First-principles data

GGA-PBEsol predicts that the neutral Zr vacancy in TeZr [P-6m2] (36-atom cell) has a near-Fermi-level density of states (DOS, window half-width ≈ 0.4 eV) of 0.428 states/eV per atom.
optB88-vdW predicts that BiSbTe3 [P2/m] (remark: doubtful: the gap is so narrow that the bands may be crossed or inverted) has a calculated minimum direct band gap of 0.124 eV.
GGA-PBEsol predicts that the (010) surface of SiGeO4 [Cmmm] (6.2 Å film) has an ionization potential of 8.0 eV.
GGA-PBE predicts that the (10-10) face of wurtzite CdS [P63mc] (7.3 Å film) has an ionization potential of 6.0 eV. Experimentally, CdS (P63mc) has an ionisation energy of 7.26 eV (photoemission).
GGA-PBEsol gives the (001) face of wolframite-type O4WZn (5.0 Å film) an ionization potential of 7.9 eV.
rev-vdW-DF2 gives the neutral Ge vacancy in a sheet of GeH (36-atom cell, Ge-rich) (remark: doubtful: it includes the strain energy of another functional's geometry) a defect formation energy of 1.3 eV.
GGA-PBEsol gives the neutral N vacancy in γ-Ge3N4 [Fd-3m] (28-atom cell) an average nearest-neighbor outward relaxation at the defect site of 0.001 Å and a maximum host-atom displacement of 0.143 Å.
GGA-PBE predicts that ordered Sn0.25Ge0.75Se0.5Te0.5 [Pm] has a unit-cell edge length a of 6.080 Å, a b lattice parameter of 4.176 Å, a cell parameter along the c axis of 8.608 Å, a mass density of 5.708 g/cc, an avg. NN distance r_NN of 2.762 Å and an angle between the a and c axes of the conventional cell of 93.74 degrees.
PBE+D3(BJ) predicts that alpha-AgF2 has a near-Fermi-level density of states (DOS, window half-width ≈ 0.4 eV) of 0.534 states/eV per atom.
GGA-PBEsol predicts that ordered Sn0.2Ge0.8Se0.2Te0.8 [R3m] has a calculated minimum direct band gap of 0.435 eV.
rev-vdW-DF2 gives a neutral Mo antisite on the Te site (site 2 of 4) in MoSTe [P3m1] (36-atom cell) (remark: doubtful) a near-Fermi-level density of states (DOS, window half-width ≈ 0.4 eV) of 0.251 states/eV per atom.
WC predicts that the (11-20) face of Ge3SSeTe [P3m1] (4.0 Å film) has a CBM depth below vacuum of 3.8 eV.
RPBE gives ordered TiNiSi0.25Ge0.75 [Pm] (remark: doubtful: it includes the strain energy of another functional's geometry) a formation energy per atom of -0.7 eV/atom.
r²SCAN predicts that GeMg3P6Si2 [P31m] (remark: doubtful: the average over energy may be far from the value at the Fermi level itself, and can even change the other way) has a near-Fermi-level density of states (DOS, window half-width ≈ 0.4 eV) of 0.167 states/eV per atom.
HSE06@PBE gives the (010) surface of CaF2 [Pmc21] (4.2 Å film) a CBM depth below vacuum of 2.0 eV.
WC predicts that the (11-20) surface of CuAl [R-3m] (8.2 Å film) has a calculated energy band gap of 0.0 eV. Experiment gives bulk CuAl (C2/m) a band gap of 0 eV (metallic, no gap).